NbFeSe2 (space group P3m1) by r2SCAN+rVV10 => mass density 6.25 g/cc, formation energy ΔEcp relative to the most competing phases 257 meV atom⁻¹, cohesive energy (E_coh) 4.80 eV per atom
ScH6B (space group Pban) by r2SCAN+rVV10 => enthalpy of formation -0.4 eV per atom
Ca2AsI (space group R-3m) by r2SCAN+rVV10 => calculated band gap 1.8 eV
BiOF (space group I4122) by HSE06 => calculated band gap 4.7 eV; vs measured: BiOF (P4/nmm): optical gap = 3.67 eV (from a Tauc plot for an indirect gap, at an unstated temperature, by diffuse reflectance, on a powder)
CoS4 (space group Pm) by the learned potential PET-OMATPES, at its own relaxed structure and not DFT's => relaxed volume (MLIP only) 21.98 Å³ per atom, ΔEf (MLIP-only relaxation) -0.246 eV per atom, distance to the convex hull for the structure optimised solely with a machine-learnt potential 27 meV atom⁻¹
cubic perovskite VKF3 by r2SCAN+U => current spin polarization P (maximized over direction) 0.0 %, maximal altermagnetic spin-splitting energy 0.00 eV, average altermagnetic (AM) splitting of opposite-spin bands 0.000 eV
Co2Ge (space group Pnma) by r²SCAN => enthalpy of formation 0.0 eV per atom
CrBa2O4 (space group Pnma) by r²SCAN => net magnetic moment μ 0.0 μ_B/atom
TaAgRb2S4 (space group Fddd) by HSE06 => calculated minimum vertical gap between the valence and conduction bands 3.32 eV, calculated Eg^SOC 3.13 eV, mass density 3.92 g/cc, formation energy ΔEcp relative to the most competing phases 28 meV atom⁻¹
strontiofluorite (SrF2) by GGA-PBE => calculated minimum vertical gap between the valence and conduction bands 6.88 eV
FeAgLi2O4 (space group I-4m2) by r2SCAN+U => calculated band gap 0.2 eV
Ba2YInSe5 (space group Cmc21) by r²SCAN => net magnetic moment μ 0.0 μ_B/atom
Pb2KRbS3 (space group Cc) by r2SCAN+rVV10 => enthalpy of formation -1.0 eV per atom
RbCoS2 (space group I-4m2) by r²SCAN => mass density 3.75 g/cc, cohesive energy (E_coh) 3.60 eV per atom, DOS at the Fermi level 0.61 per eV per atom
VK3Cl5 (space group P63/mcm) by r2SCAN+rVV10 => mass density 2.56 g/cc, formation energy ΔEcp relative to the most competing phases 54 meV atom⁻¹, cohesive energy (E_coh) 3.66 eV per atom
BeMn2Si2O7 (space group P-421m) by r2SCAN+U+rVV10 => average volume per atom 10 Å³ per atom
K2NaOsO6 (space group Fm-3m) by GGA-PBE => enthalpy of formation -1.3 eV per atom
MoTaLiO6 (space group P21212) by r2SCAN+rVV10 => enthalpy of formation -2.6 eV per atom
TiCu2S2 (space group P-3m1) by r2SCAN+rVV10 => enthalpy of formation -0.6 eV per atom
FeRuSb (space group F-43m) by r2SCAN+rVV10 => largest site-resolved magnetic moment 3.09 μB, net magnetization 0.65 T, abs(P(EF)) 100 %, ferromagnetic stabilization energy relative to the lowest competing magnetic order 89 meV per magnetic atom
CoLiCsS2 (space group P21/c) by r²SCAN => mass density 3.80 g/cc, formation energy ΔEcp relative to the most competing phases -51 meV atom⁻¹, cohesive energy (E_coh) 3.73 eV per atom
MoMnNd2O6 (space group P21/c) by r2SCAN+U => enthalpy of formation -2.9 eV per atom
AgZrF6 (space group I4/mmm) by r²SCAN => mass density 3.45 g/cc, formation energy ΔEcp relative to the most competing phases 79 meV atom⁻¹, cohesive energy (E_coh) 4.68 eV per atom
WOCl3 (space group P-1) by r2SCAN+rVV10 => shear modulus 12 GPa, Young's modulus of elasticity 30 GPa